Compound	Space group	lab value	Method	Remark	Volume [Å³ per atom]
double perovskite Sr2CoReO6	-	volume 12.30 Å³/atom (diffraction)	MACE-MPA-0 (machine-learned potential)	not the ground state	13
ScAl2P3	P-6m2	-	PET-MAD-S 1.6 (machine-learned potential)	-	17
half-Heusler TiFeSb	-	-	MACE-MPA-0 (machine-learned potential)	-	17
SnMgO2	P4/nmm	-	MACE-MPA-0+D3(BJ) (machine-learned potential)	-	13
CaF2-type CoSi2	-	volume 12.87 Å³/atom (diffraction)	r2SCAN	-	13
orthorhombic TiNiSi	Pnma	volume 13.19 Å³/atom (diffraction)	SevenNet-0 (machine-learned potential)	-	13
K2AlInTe4	I-42m	-	PBE+D3(BJ)	-	32
Sn3S2Se	Fmmm	-	PBE	-	26
Cd10Se8TeS	C222	-	Stillinger-Weber (force field)	-	28
RbKAl2F8	Cmmm	-	PBEsol	-	14
Al3InGa2P2Sb4	C2	-	LDA	-	26
LiPt	P-6m2	volume 13.62 Å³/atom (diffraction)	PBE	-	14
NaCl-type AlAs	-	AlAs (F-43m): volume 22.67 Å³/atom (diffraction)	PBE	-	19
Cs2CdF4	I4/mmm	-	MACE-MPA-0+D3(BJ) (machine-learned potential)	-	22
SiO2	C2221	volume 15.08 Å³/atom (diffraction)	non-SCC DFTB (tight binding)	-	14
Cd2SnS3	P21/m	-	PBE	-	22
Ga2ScAlP4	I212121	-	GFN1-xTB (tight binding)	-	21
GeSi3C4	P-43m	-	PET-MAD-S 1.6 (machine-learned potential)	-	11
GdBi2O4Cl	P4/mmm	volume 16.75 Å³/atom (diffraction)	MACE-MPA-0 (machine-learned potential)	-	18
In6As3Sb2P	P31m	-	PET-OMAD-S+D3(BJ) (machine-learned potential)	-	29
CoNiSi	Pnma	-	PET-OMat-S (machine-learned potential)	-	11
Au3Cu3In2Sn	P3m1	-	PBE	-	20
In2B2As3P	Fmm2	-	MACE-MPA-0 (machine-learned potential)	doubtful: it relaxed to a cell whose proportions differ from the given one's by over 8%	20
Li2TaNbO6	R3	-	MACE-MPA-0+D3(BJ) (machine-learned potential)	-	11
Y2Sc3N5	Immm	-	MACE-MPA-0 (machine-learned potential)	-	13
CsCdBr3	P63/mmc	CsCdBr3 (P63mc): volume 34.87 Å³/atom (293 K, diffraction)	r2SCAN	-	35
Ga2PAs	Pmn21	-	GFN1-xTB (tight binding)	-	23
In2AlGaSb4	P-42m	-	PET-MAD-S 1.6+D3(BJ) (machine-learned potential)	-	31
CdZn2TeSe2	P3m1	-	PET-OMat-S+D3(BJ) (machine-learned potential)	-	27
HfSTe	P3m1	-	vdW-DF-C09	-	25
Zn2Ge2AsP3	C2	-	PBE	-	21
Sb2Se3	C2/m	Sb2Se3 (Pnma): volume 27.09 Å³/atom (diffraction)	PBE+D3(BJ)	-	26